First-principles data

- tetragonal silicon disulfide: PBEsol lattice constant a 5.491 Å, lattice constant c 8.618 Å, density 2.357 g/cm³, mean distance to the nearest neighbour 2.140 Å [observed: a = 5.42, c = 8.718 Å (diffraction); SiS2 (Ibam): density = 2020 kg/m³ (298 K)]
- WMn in Cmmm, +3.38% shear strain between [100] and [001]: PBE mean distance to the nearest neighbour 2.541 Å, shortest distance from Mn to its first shell of neighbours 2.541 Å, longest distance from Mn to its first shell of neighbours 3.138 Å
- Fe₄TeSeO₁₂ in Cmmm: PBEsol density of states within about 0.4 eV of the Fermi level 0.491 states/eV per atom, spin polarisation near the Fermi level -48.63 %, largest spin moment on one atom 1.128 μB
- AlBN₂ in P3m1, -1% biaxial strain in the (0001) plane: PET-OMAD-S (machine-learned potential) (remark: without LO-TO splitting) highest zone-center phonon frequency 1150 cm⁻¹